## monoclinic calcium molybdenum oxide (space group C2/m)
GW (G0W0@r²SCAN) results
calculated band gap: 6.89 eV
observed: CaMoO4 (I41/a): band gap = 3.87 eV (powder, optical band gap)

## tetragonal CuY<sub>2</sub>Zn (space group P4/mmm)
DFT-r2SCAN results
shear modulus: 35.1 GPa
Young's modulus: 90.2 GPa
Poisson ratio: 0.28
density: 5.87 g/cm³
hydrostatic bulk modulus: 69.3 GPa
universal anisotropy index: 0.16

## monoclinic Bi<sub>3</sub>Se<sub>2</sub>Te<sub>2</sub> (space group C2/m)
r²SCAN+rVV10 results
absorption of a small sphere in water (400 to 700 nm): 8.0 μm²/μm³
absorption of a small sphere in water (700 to 1350 nm): 4.9 μm²/μm³

## tetragonal Al<sub>5</sub>CuRh<sub>4</sub> (space group P4/mmm)
DFT-r2SCAN results
interband ε2 (0.5 eV): 31
interband ε2 (0.75 eV): 29
interband ε2 (1 eV): 31
interband ε2 (1.25 eV): 34
interband ε2 (1.5 eV): 30
interband ε2 (2 eV): 15

## monoclinic CaGe<sub>2</sub>Pt<sub>2</sub> (space group C2/m)
DFT-r2SCAN results
wavelength (dip in reflectance): 420 nm
reflectance (dip in reflectance): 37 %

## orthorhombic Au<sub>2</sub>Te<sub>2</sub>Y<sub>7</sub> (space group Imm2)
DFT-r2SCAN results
elastic constant (C11): 99.3 GPa
elastic constant (C12): 52.8 GPa
elastic constant (C13): 46.6 GPa
elastic constant (C22): 106 GPa
elastic constant (C23): 40.8 GPa
elastic constant (C33): 93.4 GPa

## monoclinic La<sub>3</sub>Mg<sub>7</sub>Sn<sub>4</sub> (space group C2/m)
DFT-r2SCAN results
states at the Fermi level per eV per atom of its element (La 5d): 0.81
states at the Fermi level per eV per atom of its element (La 4f): 0.060
states at the Fermi level per eV per atom of its element (Sn 5s): 0.014
states at the Fermi level per eV per atom of its element (Sn 5p): 0.095

## orthorhombic Ce<sub>2</sub>PbZn<sub>5</sub> (space group Cmcm)
DFT-r2SCAN results
log moment slope with log volume: 0.55
hydrostatic bulk modulus: 66.3 GPa

## C11H10N4O3S2 (space group P-1)
r²SCAN+rVV10 results
distance to the next valence band: 0.02 eV

## orthorhombic Ag<sub>3</sub>Ba<sub>2</sub>Ga (space group Imm2)
DFT-r2SCAN results
bulk modulus: 37 GPa

## monoclinic GaNi<sub>6</sub>V<sub>3</sub> (space group P2<sub>1</sub>/m)
DFT-r2SCAN results
nearest neighbours (Ni–Ni): 2.43 Å
nearest neighbours (Ni–Ga): 2.44 Å
nearest neighbours (V–Ni): 2.44 Å
nearest neighbours (V–V): 2.48 Å

## tetragonal Ga<sub>3</sub>GePd<sub>4</sub>Sr<sub>2</sub> (space group P-4m2)
DFT-r2SCAN results
states at the Fermi level per eV per atom of its element (Sr 4d): 0.41
states at the Fermi level per eV per atom of its element (Pd 4d): 0.25
states at the Fermi level per eV per atom of its element (Ga 4s): 0.079
states at the Fermi level per eV per atom of its element (Ga 4p): 0.50
states at the Fermi level per eV per atom of its element (Ge 4s): 0.039
states at the Fermi level per eV per atom of its element (Ge 4p): 0.60

## cubic CoFeGaIr (space group F-43m)
DFT-r2SCAN results
absorption of a small sphere in water (400 to 700 nm): 12 μm²/μm³
absorption of a small sphere in water (700 to 1350 nm): 6.2 μm²/μm³

## Pb5Zr4TiO15 (space group P1)
DFT-r2SCAN results
electron mass (at 5° from [1−10]): 1.1 m_e
electron mass (at 4° from [110]): 3.8 m_e

## monoclinic Cr<sub>2</sub>Na<sub>2</sub>S<sub>6</sub>Ti (space group C2/m)
DFT-HSE06 results
calculated least direct gap: 1.86 eV

## rhombohedral Cs<sub>2</sub>P<sub>2</sub>Rb<sub>2</sub>Zn (space group R-3m)
r²SCAN+rVV10 shifted to the HSE06 gap results
refractive index at 589 nm (across c): 2.43
refractive index at 589 nm (along c): 3.06